Computed values

SiCl3 [R-3], +0.75% shear, axes [1-100] and [11-20] | rev-vdW-DF2 | energy relative to the unstrained structure: 0.036 meV per atom | shear stress τ: 0.055 GPa
rutile-type IrO2, +2.25% shear, axes [110] and [001] | r2SCAN | D(E) averaged from about 0.2 eV below to about 0.2 eV above EF: 0.473 states/eV per atom | energy relative to the unstrained structure: 1.959 meV per atom | shear stress τ: 2.625 GPa
ilmenite-type MgGeO3 [R-3], R-3 order with 25% unlike pairs | PBEsol | atomic volume: 9.8 Å³ per atom; vs experimental value: MgGeO3 (R-3): volume = 9.67 Å³/atom (diffraction)
Hf3TaS5Te3 [P3m1] | r2SCAN+rVV10 | D(E) averaged from about 0.4 eV below to about 0.4 eV above EF: 0.327 states/eV per atom